Simulation summary

At the GFN1-xTB (tight binding) level, AlAs (-1.5% axial strain in the [111] direction) shows a mean atomic volume of 22 Å3/atom. In experiments on unstrained AlAs (F-43m), the volume is 22.67 Å³/atom (diffraction).
According to GFN1-xTB (tight binding), hexagonal AlAs<sub>6</sub>B<sub>5</sub> in P-62m, No. 189 has a wavenumber of the lowest-lying optical phonon at the Brillouin zone centre (negative if imaginary) of -270.8 cm⁻¹.
At the HSE06 level, Sc2Ge2Te5 in P-3m1 (+0.8% biaxial strain in the (10-10) plane) shows a computed lowest direct bandgap of 1.090 eV.
At the SevenNet-l3i5+D3(BJ) (machine-learned potential) level, rhombohedral GaMgO<sub>4</sub>Sc in R3m, No. 160 shows a wavenumber of the lowest-lying optical phonon at the Brillouin zone centre (negative if imaginary) of 117.2 cm⁻¹.
According to PBE, trigonal CN<sub>2</sub>Ti<sub>3</sub> in P-3m1, No. 164 has a unit-cell parameter a of 3.025 Å, a cell length c of 7.409 Å, a mass density of 5.192 g cm⁻³, an average distance from each atom to its closest neighbor of 2.128 Å, a shortest Ti nearest-neighbour distance of 2.123 Å and a distance from titanium to the furthest atom in its first coordination sphere of 2.162 Å.
According to Stillinger-Weber (force field), orthorhombic Cd<sub>4</sub>SeTe<sub>5</sub>Zn<sub>2</sub> in Pmm2, No. 25 ((010) biaxial strain, ε = +2.4%) has a total energy per atom referenced to zero strain of 9.400 meV per atom and a half-trace of the in-plane stress tensor (compression negative) of 1.983 GPa.
At the PBE level, trigonal C<sub>6</sub>PbSi<sub>5</sub> in P3m1, No. 156 (remark: doubtful: the gap is so narrow that the bands may be inverted) shows an effective mass of electrons of 0.45 mₑ.
According to PET-OMAD-S (machine-learned potential), hexagonal AlN<sub>3</sub>Ti<sub>2</sub>V<sub>2</sub> in P6<sub>3</sub>mc, No. 186 (12 GPa) has a mean atomic volume of 10 Å3/atom.
At the PBEsol level, a sheet of TaSnSe4 (-3% uniaxial strain along a shortest lattice vector) shows a unit-cell parameter a of 3.505 Å, a unit cell dimension b of 6.803 Å, an average distance from each atom to its closest neighbor of 2.603 Å, an out-of-plane distance between the outermost atoms of 3.156 Å, a shortest Ta nearest-neighbour distance of 2.575 Å and a distance from tantalum to the furthest atom in its first coordination sphere of 2.584 Å.
According to PBE, orthorhombic GeMn<sub>2</sub>Sn<sub>2</sub> in Cmce, No. 64 has a mean atomic volume of 18 Å3/atom.
According to LDA, a sheet of GeTe (remark: doubtful) has an effective mass of electrons of 0.08 mₑ.
According to HSE06@PBE, monoclinic BiCaO<sub>3</sub> in P2<sub>1</sub>/c, No. 14 has a computed lowest direct bandgap of 2.170 eV.
According to PBEsol, orthorhombic B<sub>4</sub>Co<sub>3</sub>Ni<sub>5</sub> in Amm2, No. 38 (8 GPa) has a density of states N(E) averaged over approximately E<sub>F</sub> ± 0.4 eV of 0.899 states/eV per atom, a degree of spin polarisation around E<sub>F</sub> of -16.84 % and a largest local magnetic moment (spin contribution) of 0.480 Bohr magnetons.
At the PBE+D3(BJ) level, WSe3 in P4/ncc (-3% biaxial strain in the (001) plane) shows a mean atomic volume of 27 Å3/atom.
At the AM05 level, tetragonal Ge<sub>5</sub>Si<sub>4</sub>Sn in I-4, No. 82 (-0.5% axial strain in the [001] direction) (remark: doubtful) shows an effective mass of electrons of 0.27 mₑ.
At the rigid-ion Morse (force field) level, Ba2ZrTiO6 in Fm-3m (at 5 GPa) shows a mean atomic volume of 13 Å3/atom.